DFT results

| Compound | Symmetry | System | Functional | Remark | Result | expt. |
|---|---|---|---|---|---|---|
| Ta₃NbIr₅ | #44 | - | MACE-MPA-0 (machine-learned potential) | - | shear modulus (Hill average) 103.0 GPa; Young's modulus (Hill average) 273.4 GPa; highest zone-centre vibration of the computed cell 172.7 cm⁻¹; energy of mixing from Ta4Ir5 and Nb4Ir5 in the I4/mmm structure -8.514 meV/atom; Poisson's ratio (Hill average) 0.328; longitudinal speed of sound in a polycrystal 4.642 km/s | - |
| TiOsRuSi | #216 | - | optB86b-vdW | - | calculated band gap 0.00 eV | - |
| Ni₃Fe | #194 | (0001) slab, 4.0 Å thick film | HSE06 | doubtful: the run may have ended in a false, metastable or unconverged electronic or spin state | density of states within about 0.2 eV of the Fermi level 0.462 states/eV per atom; spin polarisation near the Fermi level -54.46 % | - |
| CeSI | Pbca | - | optPBE-vdW | - | net magnetic moment 0.33 μB/atom | - |
| La₂RhAu₃Zn₄ | #115 | Zn_Au⁰ center (4-fold site), pure-element reservoirs, 30-atom supercell | r2SCAN+SOC | doubtful: it includes the strain energy of another functional's geometry | formation energy 0.60 eV | - |
| InSbS2Se | P21/m | sheet, 2 layers | HSE06+D3 | - | calculated smallest direct gap 2.151 eV | - |
| RuCu₂O₅ | #12 | Cu_Ru⁰ center, pure-element reservoirs, 32-atom supercell | OFR2 | doubtful: it includes the strain energy of another functional's geometry | formation energy 3.24 eV | - |
| GaS | #166 | Re_Ga center, 1 out of 14 | TASK | - | calculated widest gap near the Fermi level 1.291 eV; calculated gap between filled and empty levels 1.291 eV | GaS (3-layer polytype, R-3m): band gap = 2.55 eV (film, room-temperature photoluminescence) |
| Sn₅Ge₇ | #8 | Si_Ge center (site 2 of 7), 7.14% Si doping | r²SCAN | - | density of states within about 0.4 eV of the Fermi level 0.067 states/eV per atom | - |
| AuCoF₆ | #2 | - | rMS-RPBEl | doubtful: it includes the strain energy of another functional's geometry | formation energy -1.22 eV/atom | - |
| Sr2Ni2As2N | C2/m | - | HSE06 | - | calculated band gap 0.00 eV | - |
| RbSr₂TaO₅ | #71 | (100) slab, 8.0 Å thick film | HSE06 | - | ionization energy 4.45 eV | - |
| RbTi₅Se₈ | #12 | Tiᵢ⁰ center, supercell size: 28 atoms | HSE06 | - | density of states within about 0.4 eV of the Fermi level 0.443 states/eV per atom | - |
| Sr₄Mg₄GaSiSn₂ | #6 | - | r²SCAN | - | mean distance from Si to its 4 nearest neighbours 2.842 Å; mean distance from Ga to its 4 nearest neighbours 2.882 Å | - |
| Zr₂Pt₂Se₇Te | #156 | Sc_Zr center (site 1 of 2), 1 out of 6 | OFR2 | doubtful: it includes the strain energy of another functional's geometry | substitution energy -0.17 eV | - |
| Cu₂ZnSnSe₃Te | #8 | - | r²SCAN | - | density of states within about 0.4 eV of the Fermi level 0.124 states/eV per atom | - |